When Mo2P (I4/mcm) (in the unit cell of Mo2B) is calculated with SG4, the calculated bandgap is 0.00 eV.
We ran DSH on CsRbLa2O4 (P-6m2) and found that its calculated bandgap is 5.72 eV.
When BiNbO4 (Cmc21) (under uniaxial strain of +2% in the [010] direction, other dimensions fixed) is calculated with r2SCAN, the calculated bandgap is 2.70 eV. In the lab, unstrained BiNbO4 (Pnna) shows a band gap of 3.08 eV (powder, diffuse reflectance).
We ran LDA on InN (R3m) and found that its calculated bandgap is 0.00 eV. Experimentally, InN (wurtzite, P63mc) has a band gap of 0.7 eV (298 K, approximate).
We ran HSE06 on Ge2Sb2Se5 (Cm) (uniaxial strain ε = +1% along [100]) (remark: doubtful: the cells may differ in a second way, such as a distortion that only some of them made, so their differences needn't come from the stated change) and found that its calculated bandgap is 0.31 eV.
When FeI4 (I-42m) is calculated with HSE06+D3(BJ) (remark: doubtful: it relaxed to a cell whose proportions differ from the given one's by over 8%), the calculated bandgap is 0.00 eV.
We ran HISS on Y3In4Al2 (C2/m) and found that its calculated bandgap is 0.00 eV.
When TaWSn2S8 (P3m1) is calculated with HSE06+D3(BJ), the calculated bandgap is 0.00 eV.
When SrMnGa (P4/nmm) is calculated with PBEsol+SOC, the calculated bandgap is 0.00 eV.
We ran r2SCAN on Co5CuAl4 (P4/mmm) and found that its calculated bandgap is 0.00 eV.
When Cs2CdClI3 (Immm) is calculated with r2SCAN0, the calculated bandgap is 3.86 eV.
When Cd2OTe (I-42d) (biaxial ε_∥ = +1.5%, (100) plane) is calculated with HSE06, the calculated bandgap is 0.44 eV.
We ran HSE06 on CsCoS2 (R3m) and found that its calculated bandgap is 2.06 eV.
We ran PBEsol+DMFT on T′-La4Ni3O8 (at 8 GPa) and found that its calculated bandgap is 0.00 eV.
When Mo (Im-3m) (uniaxial strain ε = +1.2% along [001]) is calculated with HSE06, the calculated bandgap is 0.00 eV. As measured, unstrained Mo (Im-3m) has a band gap of 0 eV (a metal, no gap).
We ran HISS on Al4W5 (I4/mmm) and found that its calculated bandgap is 0.00 eV.